triclinic V3CuO8 in P-1
functional: r2SCAN+U
shear modulus: 41 GPa
Young's modulus: 101 GPa

tetragonal Ni2TlS2 in I4/mmm
functional: r²SCAN
shear modulus: 19 GPa
Young's modulus: 52 GPa

hexagonal Ir12Mg2Si7 in P-6
functional: r²SCAN
shear modulus: 80 GPa
Young's modulus: 217 GPa

ScMn2B2 in I4/mmm
functional: r²SCAN
shear modulus: 121 GPa
Young's modulus: 283 GPa

cubic V2In2O7 in Fd-3m
functional: r2SCAN+U
shear modulus: 66 GPa
Young's modulus: 179 GPa

cubic AlFe14Ge in Pm-3m
functional: r²SCAN
shear modulus: 81 GPa
Young's modulus: 210 GPa

rock-salt SrTe in Fm-3m
functional: r²SCAN
shear modulus: 22 GPa
Young's modulus: 56 GPa

hexagonal ZnCu6Si in P-6m2
functional: r²SCAN
shear modulus: 52 GPa
Young's modulus: 140 GPa

cubic ReTeS in F-43m
functional: r2SCAN+rVV10
shear modulus: 51 GPa
Young's modulus: 128 GPa

delafossite ScAgO2
functional: r²SCAN
shear modulus: 40 GPa
Young's modulus: 109 GPa

triclinic VNiO3 in P-1
functional: r2SCAN+U
shear modulus: 92 GPa
Young's modulus: 238 GPa

rhombohedral Bi2Te3 in R-3m
functional: r2SCAN+rVV10
shear modulus: 18 GPa
Young's modulus: 45 GPa
experiment: shear modulus = 18 GPa (polycrystal, 300 K, resonant ultrasound), Young's modulus = 32.4 GPa (single crystal, bulk, nanoindentation)